Simulation summary

crystal; symmetry; case; functional; theoretical band gap [eV]; lab value
As5Ga6P; Cm; -0.75% biaxial strain in the (001) plane; r²SCAN+D3(BJ); 0.95; -
cubic lead(II) fluoride; -; -; PBE0; 6.51; band gap = 5.0 eV (cubic)
zircon-type BNbO4; -; +3% shear strain between [110] and [001]; rSCAN; 2.93; -
CuSn3Zr5; P6_3/mcm; -3% uniaxial strain along [11-20]; LAK; 0.00; -
table salt (NaCl); -; at 3 GPa; GW (G0W0 from PBE); 8.48; NaCl (Fm-3m) at ambient pressure: band gap = 8.81 eV
Sr2ZrTiO6; I4/m; -; DFT-PBE; 2.53; -
perovskite-type rubidium niobate; Amm2; -; HSE06@PBE; 4.03; -
ordered GaAs0.5Sb0.5; R3m; -; TPSS; 0.00; GaAs0.5Sb0.5 (alloy, F-43m): band gap = 0.81 eV
MgO4Sn3; -; 2D sheet; HSE06@PBE; 3.52; -
ordered CdSe0.5S0.5; Pmn2_1; -; LDA (VWN); 0.39; -
Sb2SeTe2; -; 2D sheet, -1% biaxial strain in its plane; DFT-PBEsol; 0.86; -
ordered InSe0.25S0.75; Pm; -; HSE06@PBE; 1.28; -
BiGe2Sb3Se8; Pm; -; r²SCAN+rVV10; 0.00; -
VMo3Se8; Imm2; -; LAK; 0.00; -
HfVO4; R-3m; -; LDA+U; 0.00; -
KLaO6Ti2; Amm2; at 4 GPa; HSEsol; 3.27; -
Fe2GaN; P2_1; +2% biaxial strain in the (010) plane; DFT-PBEsol; 0.00; -
Li2O4RhSc; P-3m1; at 2.5 GPa; DFT-HSE06; 2.94; -
CoCl2; -; sheet, +1.2% biaxial strain in its plane; LDA (VWN)+U; 2.46; -
potassium germanium iodide (KGeI3); R3m; -; HSE06@PBE; 1.39; -
Ag2GaInTe4; Fmm2; -; DFT (LDA); 0.00; AgGa0.5In0.5Te2 (alloy, I-42d): band gap = 1.14 eV (film, optical absorption)
tetragonal lithium metaborate; -; -0.5% uniaxial strain along [001]; HSE06@PBE; 9.22; unstrained LiBO2 (P21/c): optical gap = 7.56 eV (vacuum-UV transmission cutoff)
Hf2N2O; P2/c; -; DFT-PBEsol; 1.98; -
tungsten disulphide (WS2); -; 2D sheet, +1% biaxial strain in its plane; DFT-HSE06; 2.26; -
SnPb3Se3Te; Pm; -; rev-vdW-DF2; 0.00; -
CoGeNiSi; Pmc2_1; -; rev-vdW-DF2; 0.00; -
GeO6Ti2; C222; -; HSEsol; 5.25; -
CoFeNi2; F-43m; -; DFT-PBE; 0.00; -
Co2Ge6Ni; P-3m1; at 6 GPa; DFT (LDA); 0.00; -
2H beta-gallium(II) selenide; -; -; PBE+D3(BJ); 0.85; band gap = 2.01 eV (295 K, photoluminescence peak)
ordered W0.75Mo0.25O3; Pmm2; -; HSEsol; 1.40; -
β-silicon nitride; -; +1.2% uniaxial strain along [1-100]; HSE06@PBE; 5.77; unstrained Si3N4 (amorphous): band gap = 5.0 eV (stoichiometric)